* monoclinic ScVO4 [P2/c]: hybrid DFT (HSE06) calculated band gap 3.4 eV [experimental value: ScVO4 (I41/amd): optical gap = 3.49 eV (77 K, lowest band of the luminescence excitation spectrum)]
* double perovskite La2FeCoO6 [R-3]: hybrid DFT (HSE06) formation energy -2.6 eV/atom
* trigonal Sr3Ti2SnO9 [P-3m1]: HISS calculated band gap 5.0 eV
* tetragonal TaIr [P4/mmm]: DFT (r2SCAN) resistivity times mean free path, ρλ (in the basal plane) 6.316 10⁻¹⁶ Ω m², resistivity times mean free path, ρλ (along c) 6.839 10⁻¹⁶ Ω m²